formula; space group; case; method; result; experiment
rutile hafnium oxide; -; +2.4% (001) biaxial strain; PBE; ε_s 34; HfO2 (phase not stated): static permittivity 25 (gate dielectric)
BaAlSiH; P3m1, No. 156; -0.8% (0001) biaxial strain; PET-MAD-S 1.6 (machine-learned potential); "energy difference ΔE with respect to the unstrained lattice 1.083 meV/atom; ⟨σ_∥⟩ (tension positive) -1.034 GPa"; -
InGa3AlSb5; R3m, No. 160; +2% biaxial strain in (0001), no Poisson relaxation; PBE; "energy difference ΔE with respect to the unstrained lattice 7.674 meV/atom; ⟨σ_∥⟩ (tension positive) 1.931 GPa"; -
Tl2Ga2SSe3; P3m1, No. 156; -; PBE+D3(BJ); average volume per atom 27 Å^3/atom; -
gallium telluride; -; 2D form, +1.5% uniaxial strain along the shortest lattice vector; PBEsol; ionisation energy 5.3 eV; -
B20 osmium monosilicide; -; -1% (111) biaxial strain; MACE-MPA-0 (machine-learned potential); average volume per atom 13 Å^3/atom; unstrained OsSi (P213): volume 13.22 Å³/atom (diffraction)
Nb3ZrO8; I-42m, No. 121; -0.75% (110) biaxial strain; PBEsol; "energy difference ΔE with respect to the unstrained lattice 0.444 meV/atom; ⟨σ_∥⟩ (tension positive) -1.145 GPa"; -
Mo4SeS7; Cm; +2.25% biaxial strain in the (001) plane, other dimensions held; PBE+D3(BJ); "average distance from each atom to its closest neighbor 2.410 Å; minimum distance from Se to its nearest neighbors 2.525 Å; largest Se–ligand distance in the first coordination shell 2.534 Å"; -
CsRbSnCl6; F-43m, No. 216; -; SevenNet-l3i5 (machine-learned potential); "v_L (polycrystal) 2.229 km/s; polycrystalline transverse sound velocity 1.195 km/s; Debye characteristic temperature from elastic data 123.9 K"; -
MgZn2O3; P3m1, No. 156; +0.75% (0001) biaxial strain; rigid-ion Morse (force field); "energy difference ΔE with respect to the unstrained lattice 0.992 meV/atom; ⟨σ_∥⟩ (tension positive) 1.774 GPa"; -
Bi3SbS2Te4; Cm; -; LDA; "length of lattice vector a 19.49 Å; b-axis length 4.209 Å; c lattice constant 7.277 Å; crystal density 7.438 g/cm³; average distance from each atom to its closest neighbor 2.891 Å; angle β between the conventional lattice vectors a and c 98.20 deg"; -
fluorite-type PtSn2; -; -; revPBE+SOC; "density of electronic states g(E) within roughly 0.2 eV on either side of the Fermi level 0.360 states/eV per atom; mean Fermi speed 8.375 10⁵ m/s"; -
Hg4SSe3; Cm, No. 8; lattice fixed to that of Cd4SSe3; revPBE; calculated electronic band gap 0.0 eV; -
villiaumite (sodium fluoride); -; -; GW (G₀W₀@PBE); calculated minimum direct energy gap 11.09 eV; band gap 11.6 eV (NaCl structure)
monoclinic Ba2BiTaO6; -; -; r2SCAN+D3(BJ)-ATM; average volume per atom 16 Å^3/atom; -
BiSc2AlO6; R3; -; r²SCAN; hole effective mass (harmonic mean over directions) 3.670 m_0; -
WMoS4; P-6m2, No. 187; under 1.5 GPa; GW (G₀W₀@PBE); calculated electronic band gap 1.2 eV; WMoS4 (alloy, P63/mmc) at ambient pressure: band gap 1.4 eV (photoluminescence at ambient conditions)
LaScAl2O6; R32, No. 155; -; PBEsol; "lowest zone-center optical phonon frequency (negative if imaginary) -203.3 cm^-1; ⟨ε_∞⟩ 4.722; direction-averaged n(0) 2.173; optical birefringence (extraordinary minus ordinary) -0.046"; -
Y6InAlN8; C2/m, No. 12; +1.5% uniaxial deformation along [100]; PBEsol; calculated minimum direct energy gap 0.791 eV; -
MgCdS2; R3m, No. 160; -; PBE; average volume per atom 24 Å^3/atom; -
ZrTiN2; R-3m, No. 166; -; PBE; "density of electronic states g(E) within roughly 0.2 eV on either side of the Fermi level 0.409 states/eV per atom; mean Fermi speed 6.647 10⁵ m/s"; -
InGaN2; R3m, No. 160; +2.25% (0001) biaxial strain; HSE06@PBE; calculated minimum direct energy gap 1.014 eV; In0.5Ga0.5N (alloy, wurtzite, P63mc): band gap 1.75 eV (film, 295 K, optical absorption)
B3PAsSb; P3m1, No. 156; -; PBEsol; bulk modulus 133 GPa; -
CuZn2O3; P3m1, No. 156; -; MACE-MPA-0 (machine-learned potential); lowest zone-center optical phonon frequency (negative if imaginary) 59.67 cm^-1; -